PBEsol gives AgZnN [F-43m] an E_form of 0.7 eV per atom. PET-OMat-S (machine-learned potential) predicts that ordered In0.5Al0.5P [P-4m2] ([100] axis strained uniaxially by -3.6%) has an E_strained − E_unstrained of 10.19 meV per atom and a tension-positive uniaxial stress of -3.930 GPa. PBEsol gives Ru2CuAl [Pmm2] a volume per atom of 13 Å³/atom. PET-OMAD-S (machine-learned potential) predicts that wurtzite mercury(II) telluride [P63mc] (at the lattice parameters of CdTe) has an elastic tensor component C44 of 9.18 GPa, a ν_VRH of 0.384, a polycrystalline longitudinal sound velocity of 2.632 km s⁻¹, a v_t (polycrystal) of 1.141 km s⁻¹ and an elastic-constant Debye temperature T_D of 118.2 K. In the lab, unstrained HgTe (F-43m) shows a Poisson's ratio of 0.344 (isotropic average of measured elastic constants) and a longitudinal speed of sound of 2.76 km/s (298 K). In the lab, unstrained HgTe (sphalerite, F-43m) shows a Debye temperature of 144 K (0 K).